Calculated properties

Compound; Symmetry; Case; Theory; Result; experiment
lanthanum orthoantimonate; P2/c; -; r2SCAN meta-GGA; volume 14.1 Å³ per atom; -
NaNiMn2O6; Cmcm; -; r2SCAN meta-GGA; volume 11.9 Å³ per atom; -
TaOs4Ir3; P-6m2; -; r2SCAN meta-GGA; net magnetic moment 0.00 μB per atom; -
LuMnCoSi2; I-4m2; -; r2SCAN meta-GGA; net magnetic moment 0.70 μB per atom; -
Cs2Hf5O11; C2/m; -; r²SCANh; "computed least direct gap 5.14 eV; computed band gap with spin-orbit coupling 5.01 eV; density 8.34 g/cm³; energy above competing phases 81 meV/atom"; -
CeCu3Mn4O12; Im-3; U: 5, valence: 3; r²SCAN+U, with Ce³⁺ and U = 5 eV; "position of the highest filled 4f level by r2SCAN+U -0.8 eV; position of the lowest empty 4f level by r2SCAN+U 5.1 eV"; -
iridium monosilicide; P2_13; -; r2SCAN meta-GGA; computed band gap 0.00 eV; -
ThPb; P-6m2; -; r2SCAN meta-GGA; volume 35.7 Å³ per atom; ThPb (I41/amd): volume 29.15 Å³/atom (diffraction)
KGa3; I-4m2; -; DFT (PBE); volume 25.1 Å³ per atom; volume 24.30 Å³/atom (diffraction)
PtSnBr6; R3; -; rev-vdW-DF2; density 5.31 g/cm³; -
CuIrS3; Cmc2_1; -; r2SCAN meta-GGA; volume 16.1 Å³ per atom; -
CsCr2Cl3F3; P-1; -; r²SCAN+U+rVV10; volume 21.3 Å³ per atom; -
Co4Fe5Ge3O16; Pm; -; r²SCAN+U; net magnetic moment 0.00 μB per atom; -
LiZrPdGa; F-43m; -; HSE06 hybrid DFT; net magnetic moment 0.00 μB per atom; -
SrMgTiO4; P2_1/m; -; r2SCAN meta-GGA; volume 12.9 Å³ per atom; -
Rb2CuSb; Cmcm; -; DFT (PBE); formation energy -0.29 eV per atom; -